Task: estimate the r2SCAN+rVV10 result for MgZn3O4 (P-4m2) (+4.5% uniaxial strain along [110]).
Answer: E_strained − E_unstrained 4.809 meV atom⁻¹ and axial stress under uniaxial loading (tensile positive) 3.229 GPa

Q: What does PBE+SOC give for a 2D sheet of Mo1 Re1 S4 (strained +4% along both in-plane axes)?
A: The vacuum work function is 4.50 eV.

Task: estimate the DFT-r2SCAN result for K5 Li1 S3 (P6̄2m, hexagonal).
Answer: computed minimum direct energy gap 2.123 eV

Q: What does PET-OMAD-S (machine-learned potential) give for HfZr3C2N2 (Cm) (-3% biaxial strain in the (001) plane)?
A: The E_strained − E_unstrained is 36.22 meV atom⁻¹ and the ⟨σ∥⟩ (tension positive) is -16.75 GPa.

Q: What does DFT (LDA) give for ordered Cd₀.₂₅Zn₀.₇₅S₀.₇₅Se₀.₂₅ (Cm, monoclinic) (+0.8% (001) biaxial strain)?
A: The directional harmonic mean hole mass ⟨1/mh*⟩⁻¹ is 0.308 m_0, the E_strained − E_unstrained is 0.807 meV atom⁻¹ and the ⟨σ∥⟩ (tension positive) is 0.774 GPa.

Task: estimate the PBE0@PBE result for ordered Mg₀.₅Zn₀.₅SnO₃ (R3, rhombohedral) (+0.75% (0001) biaxial strain).
Answer: computed energy band gap 4.44 eV

Task: estimate the DFT-PBEsol result for yttrium nickelate (R3c, rhombohedral) (with the lattice vectors of BiNiO₃).
Answer: electronic DOS in a window of about ±0.2 eV centered on the Fermi energy 0.351 states/eV per atom, spin polarization ratio near the Fermi energy -21.86 % and highest spin moment of any atom 0.513 μB
In the lab, unstrained YNiO3 (phase not stated) shows an ordered moment of 1.4 μB (for Ni, Ni2+ site, expanded octahedra, neutron diffraction).

Task: estimate the DFT-PBE result for Au2 B1 C2 (I4/mmm, tetragonal).
Answer: heat of formation 1.12 eV per atom

Task: estimate the DFT (LDA) result for Ge2 Si4 W3 (Cm, monoclinic) (P = 8 GPa).
Answer: volume 13.2 Å³ per atom

Q: What does PBE+U give for Co1 F7 Mn1 Na2 (Imma, orthorhombic)?
A: The volume is 13.4 Å³ per atom.

Task: estimate the DFT-PBE result for Al5 Co1 Ni3 Ru1 (Amm2, orthorhombic) (ε_[010] = +3%, uniaxial).
Answer: distance from nickel to the furthest atom in its first coordination sphere 2.969 Å and average strain perpendicular to the loading direction -0.703 %

Q: What does DFT-PBEsol give for rutile WO2 (P42/mnm)?
A: The lowest optical phonon frequency at Γ (imaginary shown as negative) is 137.1 cm^-1.

Task: estimate the DFT-PBEsol result for In3AgSn (Cm).
Answer: heat of formation 0.02 eV per atom

Q: What does HSE06@PBE give for ordered W₀.₅Mo₀.₅S₁.₂₅Se₀.₇₅ (Pm, monoclinic) (+2.4% strain along the [100] axis, no transverse cell relaxation)?
A: The computed energy band gap is 1.24 eV.

Task: estimate the DFT-PBE result for hafnium dioxide (P4₂/nmc, tetragonal) (P = 5 GPa).
Answer: volume 10.9 Å³ per atom
In the lab, HfO2 (P21/c) at ambient pressure shows a volume of 11.53 Å³/atom (diffraction).

Task: estimate the SCAN result for zinc blende cadmium telluride (-2.4% (001) biaxial strain).
Answer: computed minimum direct energy gap 0.978 eV
In experiments on unstrained CdTe (F-43m), the band gap is 1.44 eV.

Task: estimate the DFT-PBE result for Ta2NbAsO10 (Amm2) (remark: doubtful).
Answer: directional harmonic mean hole mass ⟨1/mh*⟩⁻¹ 2.548 m_0

Q: What does DFT-r2SCAN give for Au2AgSb (Amm2)?
A: The volume is 19.8 Å³ per atom.

Q: What does GW (G0W0@PBE) give for lithium bromide (Pm3̄m, cubic)?
A: The computed energy band gap is 4.91 eV.
Experiment gives LiBr (NaCl structure, Fm-3m) a band gap of 7.95 eV.

Task: estimate the DFT-PBE result for Se5 W1 Zr1 (I4mm, tetragonal) (P = 3 GPa).
Answer: a 6.900 Å, c-axis lattice parameter 11.01 Å, mass density 4.243 g/cc, average nearest-neighbor distance 2.380 Å, minimum first-shell distance around Zr 2.447 Å and distance from zirconium to the furthest atom in its first coordination sphere 2.533 Å

Q: What does MACE-MPA-0 (machine-learned potential) give for ordered PbHf₀.₅Ti₀.₅O₃ (P4mm, tetragonal)?
A: The lowest optical phonon frequency at Γ (imaginary shown as negative) is 18.28 cm^-1.

Q: What does DFT-PBEsol give for Ca1 Pt4 Zr1 (F4̄3m, cubic)?
A: The mass density is 14.29 g/cc, the average nearest-neighbor distance is 2.805 Å, the a is 7.511 Å and the average Ca-site bond length (16 nearest neighbors) is 3.148 Å.

Task: estimate the GFN1-xTB (tight binding) result for Ge2Si3 (Imm2).
Answer: volume 22.9 Å³ per atom

Task: estimate the DFT-PBE result for C1 Hf3 N3 Zr1 (Pmm2, orthorhombic).
Answer: volume 12.0 Å³ per atom